Calculated properties

Bi2S3Sb2Te3 in Cm, (010) face, slab thickness = 4.1 Å by HSE06@PBE => computed smallest direct gap 2.095 eV
CrMoSi2 in P21 by PET-OMat-S (machine-learned potential) => volume 13.4 Å³ per atom
CaF4Pb in P21/m, O on the F site (site 1 of 4), x_O = 6.25% by PBEsol+D3 => net spin moment of the cell 1 μB, largest spin moment on one atom 0.442 μB
Mg3Se4Te2Zn3 in Cm by DFT-PBEsol => mean electron effective mass 0.12 electron masses
cubic gallium antimonide, (110) face, slab thickness = 8.8 Å by DFT-PBE => ionization potential 4.53 eV [experimental value: ionisation energy = 4.91 eV ((110) face)]
ZrPtSi in Pnma, (010) surface, 3.9 Å film by SevenNet-l3i5 (machine-learned potential) => surface energy 1.77 J/m²
fcc iridium by DFT-r2SCAN => volume 14.3 Å³ per atom [experimental value: volume = 14.15 Å³/atom (diffraction)]
MgN4Sr4Zn in Cmmm, (100) face, slab thickness = 10.8 Å by DFT-r2SCAN => computed band gap 0.52 eV